Within MS1, S8 Sn1 W2 (P-3m1, no. 164) is found to have a DOS near EF (about ±0.4 eV) of 0.479 states/eV per atom. Within PBEsol, Ba1 Cd6 Zn1 (P4/mmm, no. 123) (+2% biaxial strain in the (110) plane, other dimensions held) is found to have a DOS near EF (about ±0.2 eV) of 0.482 states/eV per atom, an elastic strain energy of 6.328 meV atom⁻¹ and an average in-plane stress (tensile positive) of 1.908 GPa. Ag3 F6 Rb1 (Cmmm, no. 65) was studied in LDA, where its DOS near EF (about ±0.2 eV) equals 0.416 states/eV per atom. Hf1 Pt1 S3 Te1 (P3m1, no. 156) (+4.5% uniaxial strain along [0001], other dimensions held) was studied in MN15-L (remark: doubtful), where its directionally averaged hole effective mass (harmonic mean) equals 2.501 m₀. C14H8Se2 (Pbca, no. 61) was studied in HSE06+D3, where its theoretical minimum direct band gap equals 3.433 eV and its directionally averaged hole effective mass (harmonic mean) equals 1.731 m₀. Within LDA, As2 Bi1 Ca4 Mg2 Sb1 (Cm, no. 8) (-0.5% uniaxial strain along [001]) is found to have a directionally averaged hole effective mass (harmonic mean) of 0.365 m₀. As measured, unstrained YNbO4 (C2/c) has a volume of 12.36 Å³/atom (diffraction). fergusonite YNbO4 (C2/c) (-0.75% biaxial strain in the (010) plane) was studied in HSE06, where its average volume per atom equals 12.1 Å3/atom. Within LDA, Ga1 N2 Y1 (R-3m, no. 166) is found to have a theoretical band gap of 1.43 eV. Cu1 Li2 Sr1 (Cmcm, no. 63) was studied in SOGGA, where its average volume per atom equals 23.4 Å3/atom. Within GFN1-xTB (tight binding), Pb4 S1 Se2 Te1 (Imma, no. 74) (Imma order with 62% unlike pairs) is found to have an average volume per atom of 26.5 Å3/atom. C6 Fe2 Y1 (P-31m, no. 162) was studied in WC (remark: doubtful: it includes the strain energy of another functional's geometry), where its E_f equals 1.10 eV/atom. Within r2SCANh, cadmium orthostannate (C2/m, no. 12) is found to have a theoretical minimum direct band gap of 1.795 eV. C2H10N2OSe3W (P2_1/c, no. 14) (on the lattice of C2H10N2OS3W) was studied in GW (G₀W₀@r2SCAN), where its theoretical minimum direct band gap equals 3.674 eV. Within MACE-MPA-0 (machine-learned potential), Ag2 Ge1 S2 Te1 (Cmc2_1, no. 36) is found to have an average volume per atom of 26.1 Å3/atom. Within r2SCAN, Co1 Pt4 (I4/mmm, no. 139) (spins alternating (101) planes) is found to have a DOS near EF (about ±0.4 eV) of 1.119 states/eV per atom and a maximum local spin moment of 2.142 μB. MgPt2Ni (P4/mmm) (spins alternating (001) planes) was studied in HSEsol, where its theoretical band gap equals 0.00 eV. Within HSE06, Al1 Mg6 Sn1 (P4/mmm, no. 123) is found to have an average volume per atom of 21.6 Å3/atom. AgMnTe2 (R3m) was studied in LDA (remark: not the ground state; doubtful), where its E_MCA (positive: easy axis, negative: easy plane) equals 0.013 meV atom⁻¹, its MAE per unit volume (positive for easy-axis anisotropy) equals 0.092 MJ/m³ and its orbital moment of the most magnetic element equals 0.085 μB. Within LDA, WMo3Se8 (P-6m2) (-2% biaxial strain in the (0001) plane) is found to have a conduction-band effective mass of 0.48 m₀. Within r2SCAN, CsBe4As3 (P4/mmm) (on the lattice of CsBe4P3) is found to have a mean nearest-neighbor separation of 2.395 Å and an average distance from the As site to its first coordination shell of 2.280 Å. Within r2SCAN+D3(BJ), C13H10N4Te5 (C2) (-0.75% biaxial strain in the (010) plane) is found to have a directionally averaged hole effective mass (harmonic mean) of 1.246 m₀. Bi1 In4 S3 (I4/mmm, no. 139) (at 6 GPa) was studied in r2SCAN, where its volume change equals -8.059 %. Hg1 Mg2 Se3 (C2/m, no. 12) was studied in LDA, where its DOS near EF (about ±0.4 eV) equals 0.217 states/eV per atom. diphosphorus triselenide (P-3m1, no. 164) was studied in MACE-MPA-0+D3(BJ) (machine-learned potential), where its average volume per atom equals 21.0 Å3/atom.